DFT results

Ag3 As1 S3 (R3c)
functional: r²SCAN+rVV10
formation energy from the elements: -0.2 eV per atom
experiment: formation enthalpy = -121.4 kJ/mol (powder, 298 K, EMF with solid electrolyte)

As1 Mg1 Na1 (P4/nmm)
functional: r²SCAN+rVV10
formation energy from the elements: -0.8 eV per atom

Cs2 Ir1 O4 Pd1 (Amm2)
functional: r2SCAN
formation energy from the elements: -1.1 eV per atom

NiFe3O6 (R3)
functional: r²SCAN+U
formation energy from the elements: -1.5 eV per atom